Computed values

D019 Co$_{3}$W (#194), -3% [0001] uniaxial strain by HSEsol => DOS near E$_{F}$ (about ±0.2 eV) 0.251 states/eV per atom, spin polarization around the Fermi energy 10.03 %, max. atomic spin moment m$_{s}$ 1.053 μB
CsAgC2 (P4/mmm) by optB88-vdW => lowest ω$_{opt}$(Γ) (< 0 if imaginary) 33.37 cm-1
rhombohedral ordered Ga$_{0.4}$Al$_{0.6}$P$_{0.6}$As$_{0.4}$ (#160) by r²SCAN (remark: without LO-TO splitting) => maximum zone-center phonon frequency (no LO-TO splitting) 455 cm-1
tetragonal CuO (#131), -0.8% [100] uniaxial strain by WC => atomic volume 11 Å3/atom; vs measured: unstrained CuO (C2/c): volume = 10.11 Å³/atom (diffraction)
tetragonal TiTlAuAg$_{2}$O$_{4}$ (#111) by MACE-MPA-0 (machine-learned potential) => lowest ω$_{opt}$(Γ) (< 0 if imaginary) -112.3 cm-1
cubic ZrAg$_{3}$KSe$_{4}$ (#215), -0.8% [110] uniaxial strain by GGA-PBEsol => calculated E$_{gap}$ 1.1 eV
Ga3AlN3As (Pm) by r²SCAN => unit-cell edge length a 5.476 angstrom, unit cell dimension b 3.352 angstrom, c 5.890 angstrom, ρ 5.423 g/cm^3, mean NN distance 2.006 angstrom, β (conventional cell) 90.53 degrees
monoclinic ZnPt$_{2}$Sc$_{2}$ (#12) by rev-vdW-DF2 => DOS near E$_{F}$ (about ±0.4 eV) 0.644 states/eV per atom